Crystal; Space group; System; Method; Remark; Calculated band gap [eV]; observed
HgPb6Se7; #139; -; DFT-HSE06; -; 0.54; -
HfNbMo2C4; Pmm2; -; DFT-PBEsol; -; 0.00; -
NiAs-type CuSn; -; -; HISS; -; 0.00; -
Al2CoIr; #225; -; HISS; -; 0.00; -
N6Zn; #5; +3% strain applied along the [100] axis; DD-RSH-CAM; -; 6.93; -
AgGaSe4Zn2; #121; -2.4% strain applied along the [110] axis; DFT-PBEsol; -; 0.67; -
Sn2S3Te; P-3m1; -; HSE06+D3(BJ); -; 1.06; -
HKRb2Te; #123; -; BLYP; -; 2.34; -
BLiSe2; #122; under 4.5 GPa pressure; r2SCAN0; -; 3.42; -
AlAsInP; #160; (0001) in-plane biaxial strain of +1%; PBEsol+D3(BJ); -; 1.22; -
Cu2LaO4Sc; #164; -; DFT-r2SCAN; -; 2.53; -
AlCsSe3; #9; (001) in-plane biaxial strain of +0.8%; B3LYP; -; 3.11; -
Ge5IrTi2; #21; -; HISS+SOC; -; 0.00; -
barium zirconium sulfide; #221; -; TASK; -; 1.22; BaZrS3 (distorted perovskite, Pnma): band gap 1.83 eV (powder, diffuse reflectance and transmittance)
Sn2PtSSe5; P3m1; -; B3LYP; -; 1.14; -
AsIn4Sb3; #25; (001) in-plane biaxial strain of -2%; DFT-HSE06; -; 0.23; -
RuTiW2; #71; -; DFT-r2SCAN; -; 0.00; -
copper metasilicate; #51; -; HSE06+D3(BJ); not the ground state; 3.83; CuSiO3 (dehydrated dioptase, R-3): band gap 3.52 eV (powder, 300 K, UV-VIS reflectance)
GeTe3Y; #162; constrained to the ScGeTe3 lattice; HSE06+D3(BJ); -; 0.53; -
Cs2F6FrI3; #12; -; DD-RSH-CAM; -; 6.20; -
Cs3Cu2P2Rb; #6; -; DFT-HSE06; -; 1.58; -
Al2LiNaS4; #82; -; WC; -; 3.68; -
CuLiPt2; #47; constrained to the Pt2CuZn lattice; HISS+SOC; -; 0.00; -
hafnon (hafnium orthosilicate); -; (110) in-plane biaxial strain of +1%; TASK; -; 6.80; unstrained HfSiO4 (amorphous): band gap 6.0 eV
AlBGa2P4; #111; -; DFT-r2SCAN; -; 1.32; -
AsHfPZr; #186; -; MS2; -; 0.00; -
CaF2-type cobalt disilicide; -; -; HISS; -; 0.00; -
double perovskite strontium aluminum niobate; -; (110) in-plane biaxial strain of -1%; DFT-HSE06; -; 4.49; -
potassium nitrate; #59; -; DSH; -; 8.74; -
BaFTe2Y; #123; -; PBEsol0; -; 2.11; -
Ba2CaS4Sr; #10; -; DD-r2SCANH; -; 3.87; -
GaAl4N2P3; I-4m2; -2.4% biaxial strain in the (001) plane; DFT-r2SCAN; -; 0.00; -